First-principles data

CsRbRuCl4Br2 in I-4m2, no. 119 was studied in LDA, where its energy of formation equals -1.4 eV per atom.
Th2Pd2In (100) in P4/mbm, no. 127 (d_slab = 7.8 Å) was studied in r2SCAN, where its density of states within about 0.2 eV of the Fermi level equals 0.730 states/eV per atom.
Within HSE06, BaCa3Zn2N2Sb2 in Pm, no. 6 is found to have a volume of 24 Å³ per atom.
Within HSE06, IrRh2In3 (010) in Cmmm, no. 65 (d_slab = 6.6 Å) (remark: doubtful: it includes the strain energy of another functional's geometry) is found to have a surface energy of 1.4 J/m².
Within MACE-MPA-0 (machine-learned potential), Mn21Au2C6 in Cm, no. 8 (middle dopant pair) is found to have an interaction energy of the pair (negative for attraction) of -0.222 eV.
Zr3Pt3ZnAl2 (010) in Amm2, no. 38 (d_slab = 18.3 Å) was studied in r2SCAN, where its mean distance to the nearest neighbour equals 2.656 Å, its distance between the film's outermost nuclei equals 16.64 Å and its shortest distance between two atoms equals 2.537 Å.
Within GAM, V_C^× in Hf3Ti2C2N3 in R-3m, no. 166 (40 atoms per supercell) is found to have a density of states within about 0.4 eV of the Fermi level of 0.327 states/eV per atom.
Ca2LaYGa4Si2Ge2 in C2/m, no. 12 was studied in r2SCAN+SOC, where its density of states within about 0.4 eV of the Fermi level equals 0.336 states/eV per atom.
Within MACE-MPA-0 (machine-learned potential), Mo_V in Ag3VTe4 in Pmn2_1, no. 31 (substitution level 1/4) is found to have a substitution energy of 1.1 eV.
Within HSE12, In2SnO5 (001) in Cmcm, no. 63 (d_slab = 15.7 Å) is found to have a computed smallest direct gap of 3.415 eV.
Pb2SnS2Te (11-20) in P-3m1, no. 164 (d_slab = 4.3 Å) was studied in PBEsol, where its electron affinity equals 3.4 eV.
Within PET-OMAD-S+D3(BJ) (machine-learned potential), the (11-20) surface of CaMg2PBi in P3m1 (4.5 Å film) is found to have a surface energy of 0.9 J/m².
CoOsF6 (11-20) in R-3, no. 148 (d_slab = 13.0 Å) was studied in r2SCAN, where its mean distance to the nearest neighbour equals 1.919 Å, its distance between the film's outermost nuclei equals 12.89 Å and its shortest distance between two atoms equals 1.800 Å.
The (010) surface of alpha-PbO2 in Pbcn (5.9 Å film) was studied in HSE06, where its ionization potential equals 8.5 eV.
Within PBEsol, Ta3W2Mo in P4/mmm, no. 123 is found to have an energy of formation of -0.1 eV per atom.
Within HSE06, InBr2 (001) in Pnna, no. 52 (d_slab = 15.5 Å) is found to have an ionization potential of 7.2 eV.
Within HSE06, Cl_O in La3SnO in R-3m, no. 166 (substitution level 1/7) is found to have a density of states within about 0.4 eV of the Fermi level of 0.761 states/eV per atom.
Within HSE03, C40 TiSi2 (0001) (d_slab = 8.7 Å) (remark: doubtful: it includes the strain energy of another functional's geometry) is found to have a surface energy of 2.0 J/m².
Within r2SCAN+rVV10, a sheet of Sn2Pt2SSe7 in Cm, no. 8 (2-layer slab) is found to have a cleavage energy of 0.3 J/m².
Within LDA, LiNbO3-type LiTaO3 is found to have a shear modulus (Hill average) of 96.60 GPa, a Young's modulus (Hill average) of 235.5 GPa, an elastic constant C11 of 250.4 GPa, an elastic constant C12 of 55.12 GPa, an elastic constant C13 of 92.45 GPa and an elastic constant C33 of 286.8 GPa. In experiments on it, the shear modulus is 92.02 GPa (trigonal, 298 K, Hill average of measured adiabatic single-crystal elastic constants), the Young's modulus is 200 GPa (approximate value), the C11 is 233 GPa (298 K), the C12 is 46.53 GPa (296 K, ultrasonic velocities), the C13 is 81.2 GPa (trigonal, single crystal) and the C33 is 271 GPa (single crystal, 298 K, constant electric field).
Within PBEsol, V_Sb^× (site 1 of 2) in Al6PAs3Sb2 in P3m1, no. 156 (supercell size: 48 atoms, reference: pure elements) (remark: doubtful) is found to have a defect formation energy of 2.7 eV.
Within LDA, P substituting for C (site 4 of 8) in TiSi3C4 in P3m1 (12.5% P) (remark: doubtful) is found to have a net spin moment of the cell of 0.000 μB and a largest spin moment on one atom of 0.000 μB.
Within revTPSS, SnGe2C3Si2 in P1 (remark: doubtful: it includes the strain energy of another functional's geometry) is found to have an energy of mixing from SnGe5Si2 and SnC5Si2 in the I-4 structure of 37.44 meV/atom.
Within HSE06+D3(BJ), a sheet of Sn2O3 in C2/m, no. 12 (2-layer slab) is found to have an ionization potential of 5.7 eV.
Within r2SCAN, Sc3CoGa3Ge2 in P31m, no. 157 is found to have a lattice constant a of 6.633 Å and a lattice constant c of 3.941 Å.
FePt4 (100) in I4/m, no. 87 (d_slab = 9.2 Å) was studied in r2SCAN, where its mean distance to the nearest neighbour equals 2.665 Å, its distance between the film's outermost nuclei equals 8.277 Å and its shortest distance between two atoms equals 2.634 Å.
Within LDA, a (11-20) film of K2CuCoH6 (thickness: approx. 11 Å, indexing: ordered cell, substitution: Cl for outermost H) is found to have an ionization potential of 5.3 eV.
Within r2SCAN, Ti substituting for W in W2RhCo in I4/mmm (1 in 16) is found to have a density of states within about 0.4 eV of the Fermi level of 0.597 states/eV per atom.
The (100) surface of Ru2Co3 in C2/m (7.2 Å film) was studied in r2SCAN+rVV10 (remark: doubtful: it includes the strain energy of another functional's geometry), where its surface energy equals 3.0 J/m².
Mg2Zn3SSe4 in R3m, no. 160 was studied in PET-OMat-S (machine-learned potential), where its volume equals 24 Å³ per atom.
Hf_Nb (7-fold site) in Nb3B4 in C2/m, no. 12 (substitution level 1/15) was studied in vdW-DF2, where its density of states within about 0.4 eV of the Fermi level equals 0.295 states/eV per atom.
A neutral Se vacancy in Pb4S2SeTe in P-1 (32-atom cell, from the pure elements) was studied in HSE06 (remark: doubtful: it includes the strain energy of another functional's geometry), where its defect formation energy equals 2.4 eV.